## TiTaGe2 (Pmmm)
DFT (PBEsol) results
volume: 16 Å³ per atom

## LaLuV2O8 (I-4m2), -0.5% biaxial strain in the (001) plane
DFT (PBEsol) results
volume: 14 Å³ per atom

## Al3AsSb2 (Imm2), under 6 GPa pressure
r2SCAN meta-GGA results
volume: 25 Å³ per atom

## ScMo5 (C2/m), +0.75% equibiaxial strain in (001)
HSEsol results
volume: 16 Å³ per atom

## hafnium germanate (HfGeO4) (C2/m)
HSE06 hybrid DFT results
volume: 13 Å³ per atom
measured: HfGeO4 (I41/a): volume 10.34 Å³/atom (diffraction)

## Zr3Pb (Cmcm)
DFT (PBEsol) results
volume: 22 Å³ per atom

## AgMnInS3 (P1), +1% equibiaxial strain in (001)
SevenNet-l3i5 (machine-learned potential) results
volume: 24 Å³ per atom

## AlBP2 (R3m)
PET-OMat-S (machine-learned potential) results
volume: 16 Å³ per atom

## CdHgZn5S7 (R3m)
DFT (PBEsol) results
volume: 21 Å³ per atom

## ordered Sc0.5Al0.5N (R3m)
PET-OMAD-S (machine-learned potential) results
volume: 12 Å³ per atom

## pyrite-type PbO2 (Pa-3)
DFT-LDA results
volume: 13 Å³ per atom
measured: PbO2 (P42/mnm): volume 13.88 Å³/atom (diffraction)

## MgCd5S2Te4 (P3m1), under 6 GPa pressure
PET-OMAD-S (machine-learned potential) results
volume: 28 Å³ per atom